compound; space group; case; method; remark; result; expt.
MgCdZn2Se4 (magnesium cadmium zinc selenide); No. 6; -; DFT-PBE; -; "a-axis lattice constant 6.870 Å; unit cell dimension b 4.172 Å; c 7.209 Å; ρ 4.689 g/cm3; nearest-neighbor distance averaged over all atoms 2.520 Å; interaxial angle β in the conventional cell 90.02 °"; -
Li-Rh-Ga compound Li2RhGa; No. 216; -; DFT-PBEsol; -; "a-axis lattice constant 5.914 Å; ρ 5.988 g/cm3; nearest-neighbor distance averaged over all atoms 2.561 Å; d_min(Li–first shell) 2.561 Å; maximum first-shell bond length around lithium 2.561 Å"; a = 6.032 Å
TiMoTe4 (titanium molybdenum telluride); No. 187; -; rev-vdW-DF2; -; "a-axis lattice constant 3.623 Å; c 13.76 Å; ρ 6.944 g/cm3; nearest-neighbor distance averaged over all atoms 2.756 Å; d_min(Mo–first shell) 2.747 Å; maximum first-shell bond length around molybdenum 2.747 Å"; -
Ga2Al2N3As; No. 8; under biaxial strain of +3% in the (010) plane; DFT (LDA); -; "a-axis lattice constant 12.67 Å; unit cell dimension b 3.237 Å; c 5.905 Å; ρ 4.762 g/cm3; nearest-neighbor distance averaged over all atoms 2.005 Å; d_min(Al–first shell) 1.927 Å"; -
ZnHgTe2; R3m; -1% biaxial strain in the (0001) plane; DFT-PBE; -; "a-axis lattice constant 4.479 Å; c 22.39 Å; ρ 6.673 g/cm3; nearest-neighbor distance averaged over all atoms 2.717 Å; d_min(Te–first shell) 2.664 Å; maximum first-shell bond length around tellurium 2.841 Å"; -
Ba3SrH6N2Se12; No. 174; -; DFT-r2SCAN; -; "a-axis lattice constant 8.554 Å; c 9.091 Å; ρ 4.270 g/cm3; nearest-neighbor distance averaged over all atoms 1.907 Å; d_min(Ba–first shell) 3.361 Å; maximum first-shell bond length around barium 3.798 Å"; -
Pb8Cd2S5Te5; Cm; -2% uniaxial strain along [100]; DFT-PBE; -; "a-axis lattice constant 31.19 Å; unit cell dimension b 4.397 Å; c 9.094 Å; ρ 7.229 g/cm3; nearest-neighbor distance averaged over all atoms 2.873 Å; d_min(Cd–first shell) 2.618 Å"; -
MgZn3O4 (magnesium zinc oxide); No. 156; uniaxial [1-100] strain of -0.8%; DFT (LDA); -; "a-axis lattice constant 3.197 Å; c 10.27 Å; ρ 5.166 g/cm3; nearest-neighbor distance averaged over all atoms 1.949 Å; d_min(O–first shell) 1.938 Å; maximum first-shell bond length around oxygen 1.962 Å"; -
Mn; Fm-3m; at 2 GPa; DFT-PBE; doubtful; "a-axis lattice constant 3.500 Å; ρ 8.509 g/cm3; nearest-neighbor distance averaged over all atoms 2.475 Å; d_min(Mn–first shell) 2.475 Å; maximum first-shell bond length around manganese 2.475 Å; relative change in volume ΔV/V0 -0.685 %"; Mn (I-43m) at ambient pressure: density 7.32 g/cm³
Y3Sc2In3N8 (yttrium scandium indium nitride); No. 8; under biaxial strain of +1% in the (010) plane; DFT-r2SCAN; -; "a-axis lattice constant 22.20 Å; unit cell dimension b 3.331 Å; c 5.794 Å; ρ 6.333 g/cm3; nearest-neighbor distance averaged over all atoms 2.333 Å; d_min(In–first shell) 2.326 Å"; -
2H-WSe2; P63/mmc; +1% uniaxial strain along [1-100]; PBE+D3(BJ); -; "a-axis lattice constant 3.304 Å; c 12.77 Å; ρ 9.459 g/cm3; nearest-neighbor distance averaged over all atoms 2.536 Å; d_min(Se–first shell) 2.536 Å; maximum first-shell bond length around selenium 2.543 Å"; unstrained WSe2 (P63/mmc): a = 3.3 Å, density 9.2 g/cm³
Zn5S4Te; No. 119; -; DFT-PBE; -; "a-axis lattice constant 3.967 Å; c 27.81 Å; ρ 4.421 g/cm3; nearest-neighbor distance averaged over all atoms 2.403 Å"; -
SbNiS3; C2/m; at 1.5 GPa; rVV10; -; "a-axis lattice constant 6.729 Å; unit cell dimension b 10.69 Å; c 6.029 Å; ρ 4.651 g/cm3; nearest-neighbor distance averaged over all atoms 2.379 Å; d_min(S–first shell) 2.326 Å"; -
Fe-Pt-Ni compound Fe6PtNi5; No. 123; uniaxial [110] strain of +0.8%; DFT-PBE; -; "a-axis lattice constant 2.578 Å; c 21.41 Å; ρ 9.612 g/cm3; nearest-neighbor distance averaged over all atoms 2.520 Å; d_min(Ni–first shell) 2.514 Å; maximum first-shell bond length around nickel 2.578 Å"; -
In3AlP3As; Aem2; +1% uniaxial strain along [010]; DFT-PBEsol; -; "a-axis lattice constant 8.239 Å; unit cell dimension b 8.302 Å; c 11.55 Å; ρ 4.535 g/cm3; nearest-neighbor distance averaged over all atoms 2.452 Å; d_min(In–first shell) 2.541 Å"; -
La3Ga2Al2Cl (lanthanum gallium aluminum chloride); No. 8; uniaxial [010] strain of +1.6%; DFT-PBEsol; -; "a-axis lattice constant 11.29 Å; unit cell dimension b 11.73 Å; c 8.042 Å; ρ 5.641 g/cm3; nearest-neighbor distance averaged over all atoms 2.780 Å; d_min(Cl–first shell) 2.822 Å"; -
Li4Mg2SiSn; No. 35; -; DFT-PBEsol; -; "a-axis lattice constant 9.190 Å; unit cell dimension b 9.191 Å; c 6.556 Å; ρ 2.677 g/cm3; nearest-neighbor distance averaged over all atoms 2.709 Å; d_min(Si–first shell) 2.761 Å"; -
Y-Co-Ag-Bi compound Y2CoAgBi2; No. 160; under biaxial strain of -1% in the (0001) plane; DFT-PBEsol; -; "a-axis lattice constant 4.598 Å; c 22.88 Å; ρ 9.068 g/cm3; nearest-neighbor distance averaged over all atoms 2.736 Å; d_min(Ag–first shell) 2.878 Å; maximum first-shell bond length around silver 2.990 Å"; -
TiMo3N4 (titanium molybdenum nitride); No. 164; under biaxial strain of +2% in the (0001) plane; DFT (LDA); -; "a-axis lattice constant 2.867 Å; c 10.98 Å; ρ 8.326 g/cm3; nearest-neighbor distance averaged over all atoms 2.140 Å; d_min(Ti–first shell) 2.156 Å; maximum first-shell bond length around titanium 2.156 Å"; -
Co2HfSi2 (cobalt hafnium silicide); No. 139; under biaxial strain of +1.2% in the (001) plane; DFT-PBEsol; -; "a-axis lattice constant 3.733 Å; c 9.428 Å; ρ 8.910 g/cm3; nearest-neighbor distance averaged over all atoms 2.353 Å; d_min(Hf–first shell) 2.881 Å; maximum first-shell bond length around hafnium 3.007 Å"; -
scheelite-type SrWO4; -; at a pressure of 2.5 GPa; DFT-PBEsol; -; "a-axis lattice constant 5.358 Å; c 11.67 Å; ρ 6.651 g/cm3; nearest-neighbor distance averaged over all atoms 1.907 Å; d_min(O–first shell) 1.784 Å; maximum first-shell bond length around oxygen 1.784 Å"; "SrWO4 (scheelite type, I41/a) at ambient pressure: a = 5.4, c = 11.91 Å; SrWO4 (tetragonal, I41/a) at ambient pressure: density 6.372 g/cm³ (X-ray)"
Li2S (lithium sulfide); No. 225; at a pressure of 4 GPa; DFT-PBEsol; -; "a-axis lattice constant 5.510 Å; ρ 1.825 g/cm3; nearest-neighbor distance averaged over all atoms 2.386 Å; average S-site bond length (8 nearest neighbors) 2.386 Å"; Li2S (Fm-3m) at ambient pressure: a = 5.716 Å, density 1.66 g/cm³ (given as specific gravity)
Sn4Ge3C; No. 215; -; DFT-PBEsol; -; "a-axis lattice constant 5.838 Å; ρ 5.880 g/cm3; nearest-neighbor distance averaged over all atoms 2.411 Å; d_min(Sn–first shell) 2.285 Å; maximum first-shell bond length around tin 2.285 Å"; -
Ge2VSbTe5; No. 156; under biaxial strain of -2.25% in the (0001) plane; rev-vdW-DF2; -; "a-axis lattice constant 4.066 Å; c 17.02 Å; ρ 6.513 g/cm3; nearest-neighbor distance averaged over all atoms 2.851 Å; d_min(V–first shell) 2.747 Å; maximum first-shell bond length around vanadium 2.828 Å"; -